{"formula": "Ga₄AlP₂Bi₃", "sg": "R3m, no. 160", "xc": "PET-OMat-S (machine-learned potential)", "VRH shear modulus G [GPa]": 23.75, "E_Hill [GPa]": 60.42, "second-order elastic constant C11 [GPa]": 76.11, "second-order elastic constant C12 [GPa]": 29.81, "second-order elastic constant C13 [GPa]": 23.82, "second-order elastic constant C33 [GPa]": 90.53}
{"formula": "Sb₂S₃", "sg": "R-3m, no. 166", "lab value": "Sb2S3 (orthorhombic): band gap = 1.7 eV (0 K, approximate)", "xc": "HSE06@PBE", "calculated electronic band gap [eV]": 0.6}
{"formula": "MgCd₂ZnS₄", "sg": "P3m1, no. 156", "case": "+1% [1-100] uniaxial strain", "xc": "r²SCAN", "calculated electronic band gap [eV]": 2.0}
{"formula": "TiTaAl2", "sg": "P3m1", "case": "-1.2% biaxial strain in the (0001) plane", "xc": "GGA-PBE", "remark": "doubtful: the average over energy may be far from the value at the Fermi level itself, and can even change the other way", "density of states within about 0.4 eV of the Fermi energy [states/eV per atom]": 0.838}
{"formula": "YSbTe₄", "sg": "P-6m2, no. 187", "case": "in the BiSbTe₄ lattice", "xc": "DFT-LDA", "density of states within about 0.2 eV of the Fermi energy [states/eV per atom]": 0.766}
{"formula": "BN", "sg": "P6₃/mmc, no. 194", "case": "+1% equibiaxial strain in (0001)", "lab value": "BN (hexagonal (h-BN), P63/mmc): smallest direct gap = 6.4 eV (film, 300 K, photocurrent spectroscopy)", "xc": "GW (G₀W₀@PBE)", "calculated lowest direct bandgap [eV]": 5.187}
{"formula": "GeO₂", "sg": "P6₃22, no. 182", "lab value": "GeO2 (rutile, P42/mnm): band gap = 4.6 eV", "xc": "GGA-PBE", "calculated lowest direct bandgap [eV]": 3.442}
{"formula": "cubic CoSe₂", "case": "-1% [111] uniaxial strain", "lab value": "unstrained CoSe2 (Pa-3): volume = 16.76 Å³/atom (diffraction)", "xc": "GGA-PBE", "average volume per atom [A^3/atom]": 17}
{"formula": "V3S4Se2", "sg": "P-3m1", "case": "+1.5% uniaxial strain along [11-20], other dimensions held", "xc": "PBE+D3(BJ)", "remark": "doubtful", "net magnetization [μB per atom]": 0.2}
{"formula": "Bi5Sb3Se12", "sg": "Pm", "xc": "PET-OMAD-S (machine-learned potential)", "average volume per atom [A^3/atom]": 27}
{"formula": "MnMoN2", "sg": "P-6m2", "case": "+1% biaxial strain in the (11-20) plane", "xc": "SevenNet-l3i5 (machine-learned potential)", "average volume per atom [A^3/atom]": 10}
{"formula": "WNi", "sg": "P4/mmm", "case": "+0.8% biaxial strain in the (001) plane", "xc": "rSCAN", "density of states within about 0.2 eV of the Fermi energy [states/eV per atom]": 0.826, "average vF [10⁵ m/s]": 4.393, "energy relative to the unstrained structure [meV/atom]": 1.892, "avg. in-plane stress (+ = tension) [GPa]": 3.136}
{"formula": "Rb₂KAsF₆", "sg": "Fm-3m, no. 225", "case": "under +0.75% shear between [001] and [110]", "xc": "DFT-LDA", "calculated lowest direct bandgap [eV]": 4.418}
{"formula": "RuIrGeSi", "sg": "P21", "xc": "GGA-PBEsol", "ΔHf [eV per atom]": -0.4}
{"formula": "Pd₃Sn", "sg": "P-6m2, no. 187", "case": "+2.4% equibiaxial strain in (0001)", "lab value": "unstrained Pd3Sn (Pm-3m): volume = 15.71 Å³/atom (diffraction)", "xc": "DFT-LDA", "average volume per atom [A^3/atom]": 17}
{"formula": "GaAl3N4", "sg": "Cm", "case": "P3m1 order", "xc": "PET-OMat-S (machine-learned potential)", "total energy with respect to the Pm configuration with 38% unlike-atom pairs [meV/atom]": 1.684}
{"formula": "Pb₂ZrTiO₆", "sg": "P4mm, no. 99", "case": "-3% equibiaxial strain in (001), other strain components zero", "xc": "SevenNet-l3i5+D3(BJ) (machine-learned potential)", "energy relative to the unstrained structure [meV/atom]": 25.92, "avg. in-plane stress (+ = tension) [GPa]": -10.73}
{"formula": "Pt₂MnGa", "sg": "Fm-3m, no. 225", "xc": "PET-OMat-S (machine-learned potential)", "remark": "without LO-TO splitting", "ω_max(Γ) [cm⁻¹]": 200}
{"formula": "MgZnAl4O8", "sg": "F-43m", "case": "-0.75% biaxial strain in the (111) plane", "xc": "GGA-PBEsol", "a [Å]": 8.072, "density ρ [g cm⁻³]": 4.112, "mean distance to the closest neighbouring atom [Å]": 1.915, "shortest O–X distance (X in the first shell) [Å]": 1.905, "largest O–ligand distance in the first coordination shell [Å]": 1.948, "lattice strain Δd/d0 of the (111) planes [%]": 0.411}
{"formula": "MgZn₃O₄", "sg": "Pm, no. 6", "case": "under +1.5% shear between [001] and [100]", "xc": "GGA-PBEsol", "mean distance to the closest neighbouring atom [Å]": 1.971, "shortest O–X distance (X in the first shell) [Å]": 1.960, "largest O–ligand distance in the first coordination shell [Å]": 1.991}
{"formula": "SnCSi₆", "sg": "P-42m, no. 111", "case": "+1.5% [001] uniaxial strain", "xc": "rSCAN", "energy relative to the unstrained structure [meV/atom]": 1.455, "longitudinal stress in uniaxial tension (+) or compression (−) [GPa]": 1.803}
{"formula": "InGaAlP₃", "sg": "P3m1, no. 156", "xc": "HSEsol", "calculated lowest direct bandgap [eV]": 1.950}
{"formula": "α-Mg₃Bi₂", "sg": "P-3m1, no. 164", "lab value": "a = 4.67, c = 7.4 Å (anti-La2O3 type (D5_2)), density = 5.945 g/cm³ (298 K)", "xc": "GGA-PBEsol", "a [Å]": 4.656, "c-axis lattice parameter [Å]": 7.328, "density ρ [g cm⁻³]": 5.925, "mean distance to the closest neighbouring atom [Å]": 2.955}
{"formula": "ZrTa3Si4", "sg": "Pmm2", "xc": "GGA-PBEsol", "average volume per atom [A^3/atom]": 16}
{"formula": "AlZrTaC3", "sg": "C2/m", "xc": "SevenNet-0 (machine-learned potential)", "VRH shear modulus G [GPa]": 132.3, "E_Hill [GPa]": 334.4, "largest normal-mode wavenumber at the simulation cell's Brillouin-zone center [cm⁻¹]": 732.1, "relative energy E_rel (reference: Imm2 ordering) [meV/atom]": -15.48}
{"formula": "cubic Laves phase LaIr₂", "lab value": "a = 7.686 Å (C15 Cu2Mg type)", "xc": "GGA-PBEsol", "density ρ [g cm⁻³]": 15.59, "mean distance to the closest neighbouring atom [Å]": 2.857, "a [Å]": 7.640, "average of the 16 shortest interatomic distances from the La site [Å]": 3.203}
{"formula": "Be₃Al", "sg": "P-6m2, no. 187", "xc": "MACE-MPA-0 (machine-learned potential)", "remark": "doubtful: it relaxed to a cell whose proportions differ from the given one's by over 8%; without LO-TO splitting", "ω_max(Γ) [cm⁻¹]": 562}
{"formula": "Sn3GeO8", "sg": "Cmmm", "xc": "HSE06@PBE", "calculated lowest direct bandgap [eV]": 2.301}
{"formula": "Ta₂ZnSn", "sg": "Pmmm, no. 47", "xc": "SCAN", "density of states within about 0.2 eV of the Fermi energy [states/eV per atom]": 0.496}
{"formula": "SrMgSe₂", "sg": "R-3m, no. 166", "case": "+0.75% equibiaxial strain in (0001)", "xc": "PET-OMat-S+D3(BJ) (machine-learned potential)", "energy relative to the unstrained structure [meV/atom]": 0.857, "avg. in-plane stress (+ = tension) [GPa]": 0.731}
{"formula": "TiS₂", "sg": "P-3m1, no. 164", "case": "+3% equibiaxial strain in (0001)", "xc": "GFN1-xTB (tight binding)", "remark": "doubtful: it relaxed to a cell whose proportions differ from the given one's by over 8%", "lowest zone-center optical phonon frequency (negative if imaginary) [cm⁻¹]": 206.2}
{"formula": "C₇Si₅", "sg": "C2, no. 5", "xc": "GGA-PBEsol", "average of the 4 shortest interatomic distances from the C site [Å]": 1.787}